First-principles data

Q: What does GGA-PBE give for the (010) surface of Hf4CN (space group Cmmm) (7.5 Å film)?
A: The workfunction is 3.37 eV.

Task: estimate the r²SCAN result for the (110) surface plane of L10 MnGa (space group P4/mmm, no. 123) (slab thickness = 9.6 Å).
Answer: workfunction 4.55 eV

Q: What does revPBE+D3 give for γ-germanium nitride?
A: The calculated band gap is 1.91 eV.

Q: What does r²SCAN give for ordered NaAgSe₀.₂₅S₀.₂₅Te₀.₅ (space group I4mm, no. 107)?
A: The harmonic average of the effective mass of holes over crystal directions is 0.286 m_0.

Q: What does HSE give for the (11-20) surface of In2SbBi (space group R3m) (7.2 Å film)?
A: The CBM depth below vacuum is 4.01 eV.

Q: What does GGA-PBEsol give for the (101̄0) surface plane of PdNi (space group R3̄m, no. 166) (slab thickness = 4.6 Å)?
A: The workfunction is 5.04 eV.

Q: What does GGA-PBE give for Ga on the Fe site (GaFe) (site 2 of 2) in FeCoSi (space group P3̄m1, no. 164) ((0001) biaxial strain ε_∥ = -1.2% (ordered-cell indexing), 8.33% Ga) (remark: doubtful: the cell's symmetry or starting geometry may have kept it from a lower structure)?
A: The cell length c is 4.960 Å, the mean dopant–neighbour distance over the 14 closest atoms is 2.580 Å and the relative variation of the volume per atom is 1.107 %.

Task: estimate the HSE result for the (101̄0) surface plane of wurtzite boron nitride (slab thickness = 4.4 Å).
Answer: ionization potential 6.56 eV

Q: What does SevenNet-0 (machine-learned potential) give for Ga on the Sn site (GaSn) (next to 3 S and 3 Se) in a sheet of Sn₃S₂Se₄ (sublattice concentration 1/9)?
A: The energy of substitution is 0.02 eV.

Q: What does PBE0@PBE give for ordered In₁.₅Ga₀.₅O₃ (space group R3, no. 146)?
A: The calculated largest energy gap near the Fermi level is 3.306 eV and the calculated energy gap between occupied and unoccupied states is 3.306 eV.

Q: What does DFT-LDA give for brownmillerite-type Sr₂In₂O₅?
A: The calculated band gap is 0.89 eV.

Q: What does GGA-PBEsol give for a neutral Nb vacancy (VNb) in TiNbB₂ (space group Amm2, no. 38) (28-atom simulation cell)?
A: The electronic density of states near the Fermi level (within about 0.4 eV) is 0.473 states/eV per atom.

Q: What does r²SCAN give for neutral F in an interstitial position (Fᵢ) in ordered Na₀.₅Li₁.₅S (space group Fd3̄m, no. 227) (24-atom simulation cell)?
A: The greatest distance moved by any host atom is 0.398 Å.

Task: estimate the GGA-PBE result for ordered Cs₀.₅Rb₀.₅H (space group P4/mmm, no. 123).
Answer: mean high-frequency relative permittivity 3.006 and orientationally averaged refractive index in the long-wavelength limit 1.734

Q: What does DFT-LDA give for ordered W₀.₆Mo₀.₄Ge₀.₈Si₁.₂ (space group I4mm, no. 107)?
A: The electronic density of states near the Fermi level (within about 0.4 eV) is 0.207 states/eV per atom.

Q: What does GGA-PBEsol give for the (112̄0) surface plane of strontium disilicide (space group R3̄m, no. 166) (slab thickness = 5.8 Å) (remark: doubtful)?
A: The workfunction is 2.13 eV.

Task: estimate the GGA-PBEsol result for a thin (110)-oriented layer of indium arsenide (≈11-Å-thick layer).
Answer: a-axis length 4.312 Å, cell parameter along the b axis 6.098 Å, average nearest-neighbor distance 2.625 Å and thickness excluding van der Waals radii 9.108 Å

Q: What does HSE give for a sheet of Mo2S3Se (space group P21/m) (2 layers)?
A: The calculated band gap is 1.86 eV.
As measured, Mo2S3Se (alloy, P63/mmc) has an optical gap of 1.79 eV (1 layer, photoluminescence).

Task: estimate the PBE+D3(BJ) result for a 2D sheet of beta-gallium(II) sulfide (number of layers: 2).
Answer: average nearest-neighbor distance 2.342 Å, thickness excluding van der Waals radii 12.37 Å and mean interlayer spacing ⟨d⟩ 7.727 Å

Task: estimate the GGA-PBE result for Zr₂TiN₃ (space group P3̄m1, no. 164) (remark: doubtful: it includes the strain energy of another functional's geometry).
Answer: E_form -1.70 eV atom⁻¹

Q: What does WC give for a neutral Cd vacancy (VCd) (site 3 of 6) in Cd₃SSe₂ (space group P3m1, no. 156) (36-atom simulation cell) (remark: doubtful: the moment doesn't fit the electron count, so bands are partly filled on this k-mesh)?
A: The total magnetic moment per cell is 1.465 μ_B and the highest spin magnetic moment among all atomic sites is 0.243 μ_B.

Task: estimate the PBE+D3(BJ) result for Ga₆P₃Sb₂As (space group C2, no. 5).
Answer: calculated band gap 0.51 eV

Q: What does GGA-PBE give for Ta₂Mo₂O₁₁ (space group R3̄m, no. 166) (remark: doubtful: it includes the strain energy of another functional's geometry)?
A: The E_form is -2.39 eV atom⁻¹.

Q: What does GGA-PBE give for InAlN2 (space group R3m)?
A: The calculated largest energy gap near the Fermi level is 0.752 eV and the calculated energy gap between occupied and unoccupied states is 0.752 eV.
In the lab, Al0.5In0.5N (alloy, wurtzite, P63mc) shows an optical gap of 2.56 eV (film, sputtered on sapphire, degenerate n-type 10^20-10^21 cm-3, Burstein-Moss shifted).

Q: What does r²SCAN give for the (112̄0) surface plane of ScInO₃ (space group R3c, no. 161) (slab thickness = 5.4 Å)?
A: The CBM depth below vacuum is 4.22 eV.

Q: What does LAK give for Li₂ZrRh₄Bi (space group R3̄m, no. 166)?
A: The electronic density of states near the Fermi level (within about 0.4 eV) is 0.309 states/eV per atom.

Q: What does GGA-PBE give for Y substituting for Sr in tetragonal SrC2 (space group I4/mmm) (1 in 8)?
A: The energy of substitution is -0.16 eV.

Task: estimate the GGA-PBE result for Ti₆CN₅ (space group C2/m, no. 12).
Answer: cell volume per atom 9.7 A^3/atom

Q: What does HSE06@PBE give for the (110) surface of LiI (space group Fm-3m) (10.5 Å film)?
A: The CBM depth below vacuum is 1.82 eV.
When LiI (Fm-3m) is measured, the electron affinity is 1.4 eV.

Q: What does PET-OMat-S (machine-learned potential) give for the (010) surface plane of ordered Sc₀.₅In₀.₅N (space group C2/m, no. 12) (slab thickness = 8.1 Å)?
A: The specific surface energy is 1.99 J m⁻².

Q: What does r²SCAN+rVV10 give for the (100) surface plane of TiAl₄ (space group C2/m, no. 12) (slab thickness = 7.2 Å) (remark: doubtful: it includes the strain energy of another functional's geometry)?
A: The specific surface energy is 1.70 J m⁻².

Q: What does r²SCAN give for the (010) surface of Ga2Al3P4As (space group Cm) (7.8 Å film)?
A: The CBM depth below vacuum is 4.25 eV.